Formula, Space group, Functional, Remark, Formation energy [eV/atom], measured
mercury gallium iodide HgGaI4, "P-1, triclinic", PET-MAD-S 1.6+D3(BJ) (machine-learned potential), -, -0.73, -
KNaRbIrH6, "F-43m, cubic", r2SCAN+SOC, -, -0.39, -
Sr2SiF8, C2/m, DFT-PBEsol, -, -3.63, -
GeSn2SiO8, "Cmm2, orthorhombic", MS0, doubtful: it includes the strain energy of another functional's geometry, -1.99, -
dizirconium silicide (Zr2Si), "I4/mcm, tetragonal", mBEEF, -, -0.78, "formation enthalpy = -210 kJ/mol, or -0.724 eV/atom (298 K)"
AgZnSn intermetallic, "P6_3mc, hexagonal", DFT-r2SCAN, -, 0.14, -
Li4ZnN2, R-3m, DFT-PBEsol, -, -0.45, -
Ba2CN2F2, "P-3m1, trigonal", PET-MAD-S 1.6 (machine-learned potential), -, -2.39, -
zirconium nickel silicide ZrNiSi, "P4/nmm, tetragonal", DFT (LDA), -, -0.95, -
Pb2CdTeO6, "Fm-3m, cubic", DFT-HSE06, -, -1.07, -
AlAuOSe, "Cmme, orthorhombic", DFT-PBEsol, -, -0.98, -
BaZn2Sn intermetallic, "R-3m, rhombohedral", DFT-PBEsol, -, -0.26, -
barium strontium lead arsenide BaSrPb4As4, "P2/m, monoclinic", vdW-DF3-opt1, -, -0.57, -
CuAuSn intermetallic, "I4/mmm, tetragonal", DFT-r2SCAN, -, -0.07, -
sodium zinc oxide Na2ZnO2, "Ibam, orthorhombic", SevenNet-0 (machine-learned potential), -, -1.38, Na2ZnO2 (phase not stated): formation enthalpy = -188 kcal/mol (298 K)
ordered HgGa0.5Al0.5, "C2/m, monoclinic", rMS-RPBEl, -, 0.05, -
MgYCu3Ag intermetallic, "R3m, rhombohedral", WC, doubtful: it includes the strain energy of another functional's geometry, -0.22, -
wurtzite boron monophosphide, -, DFT-HSE06, doubtful: it includes the strain energy of another functional's geometry, -0.48, "BP (F-43m): formation enthalpy = -115 kJ/mol (give or take 0.024, from β-rhombohedral boron and white phosphorus, at 298 K, by fluorine combustion calorimetry)"
Zr3AgZn2 intermetallic, "P4mm, tetragonal", DFT-r2SCAN, -, -0.17, -
orthorhombic B19 titanium nickelide, -, DFT-HSE06, doubtful: it includes the strain energy of another functional's geometry, -0.35, TiNi (phase not stated): formation enthalpy = -67.8 kJ/mol
BeCd4S5, I-4, N12, doubtful: it includes the strain energy of another functional's geometry, -0.61, -
Ag4SiGeTe6, Cm, vdW-DF3-opt2, doubtful: it includes the strain energy of another functional's geometry, 0.01, -
Hf2Zr2S3Se5, "P3m1, trigonal", rVV10, -, -1.45, -
Ge2In2STe4, P-3m1, rVV10, -, -0.20, -